- AlGaSb2 (11-20) surface [P3m1, No. 156], d_slab = 4.4 Å: r2SCAN+rVV10 E_vac − E_VBM 5.45 eV
- AlRu2Nb [Fm-3m, No. 225], lead dopant on an aluminum site, site fraction 1/8: SCAN (remark: doubtful: it includes the strain energy of another functional's geometry) ΔE_sub 3.75 eV
- TiNbSr2O6 [P4/mmm, No. 123], neutral oxygen-site vacancy (next to 2 Ti), 30-atom supercell: DFT-r2SCAN density of states within about 0.4 eV of the Fermi energy 0.303 states/eV per atom
- BiSb (bismuth antimonide) [R3m, No. 160], (11-20) surface plane, d_slab = 8.9 Å: DFT-PBEsol CBM depth below vacuum 4.24 eV
- SnHf3Se2S6, neutral selenium-site vacancy in a sheet, 36-atom supercell: DFT-r2SCAN separation of the outermost nuclei along the surface normal 3.482 angstrom, mean radial displacement of the defect's first coordination shell (positive outward) 0.187 angstrom, maximum host-atom displacement Δr_max 0.473 angstrom
- Pb2STe (11-20) surface [R-3m, No. 166], d_slab = 4.4 Å: DFT-PBEsol E_vac − E_VBM 4.84 eV
- Al3In2P2As3 [R3m, No. 160], neutral indium-on-arsenic antisite defect (site 1 of 3), pure-element reservoirs, 30-atom supercell: optB88-vdW (remark: doubtful: it includes the strain energy of another functional's geometry) E_f 2.52 eV
- B2 FeTi, silver dopant on an iron site, site fraction 1/16: DFT-r2SCAN (remark: doubtful: it includes the strain energy of another functional's geometry) ΔE_sub 2.06 eV
- PtSnS4 [C2/m, No. 12], two-dimensional crystal, number of layers: 2: r2SCAN+D3(BJ) harmonic mean of the directional hole effective masses 0.448 m₀
- AlGaAsSb [R3m, No. 160], neutral aluminum-site vacancy, pure-element reservoirs, 28-atom supercell: DFT-PBE (remark: doubtful: it includes the strain energy of another functional's geometry) E_f 1.92 eV
- GaInSe2 [R3m, No. 160], two-dimensional crystal, 1 layer thick: DFT (LDA) energy of cleavage 0.17 J/m²
- Cd3ZnO4 [Pm-3m, No. 221]: PBE+D3(BJ) (remark: doubtful: it includes the strain energy of another functional's geometry) formation energy per atom -1.05 eV per atom
- Ga2AlBN2P2 [Pm]: WC (remark: doubtful: it includes the strain energy of another functional's geometry) formation energy per atom -0.42 eV per atom
- Te8S (100) surface [C2, No. 5], d_slab = 7.4 Å: DFT-PBE (remark: doubtful: it includes the strain energy of another functional's geometry) E_surf 0.18 J/m²
- SiTiN2 [R-3m, No. 166], molybdenum dopant on a titanium site, site fraction 1/7: optB88-vdW density of states within about 0.4 eV of the Fermi energy 0.256 states/eV per atom
- Mo3WS8 [Imm2, No. 44], iron dopant on a molybdenum site (site 1 of 2), site fraction 1/6: r2SCAN+rVV10 M_tot per cell 2 Bohr magnetons, largest atomic spin magnetic moment 2.289 Bohr magnetons
- MnCo (110) surface [Pm-3m, No. 221], d_slab = 6.0 Å: DFT-PBEsol density of states within about 0.2 eV of the Fermi energy 1.204 states/eV per atom, near-EF spin polarization 25.39 %, largest atomic spin magnetic moment 3.190 Bohr magnetons
- Al3In2Y3N8 [Cm, No. 8]: DFT-PBEsol formation energy per atom -0.96 eV per atom
- W5S6Se4 [Cm], neutral S vacancy (site 5 of 6), 30-atom cell: HSE06@PBE calculated largest energy gap near the Fermi level 1.146 eV, calculated highest occupied to lowest unoccupied eigenvalue gap 1.146 eV
- GaInP2 (11-20) surface [P3m1, No. 156], d_slab = 6.0 Å: PBEsol+D3 E_vac − E_VBM 5.57 eV
- CrSeTe [P3m1, No. 156]: rev-vdW-DF2 total magnetic moment per atom 0.78 μB per atom
- TaSTe [I-4m2, No. 119]: DFT-r2SCAN (remark: doubtful: it includes the strain energy of another functional's geometry) formation energy per atom -0.76 eV per atom
- MoW3S8 [P-6m2, No. 187]: DFT-r2SCAN calculated largest energy gap near the Fermi level 0.933 eV, calculated highest occupied to lowest unoccupied eigenvalue gap 0.933 eV; vs experimental value: Mo0.25W0.75S2 (alloy, P63/mmc): optical gap 1.9 eV (1 layer, reflectance contrast at room temperature)
- Mg3Zn2O5 [C2/m], (100) surface, 12.8 Å film: DFT (LDA) E_surf 2.89 J/m²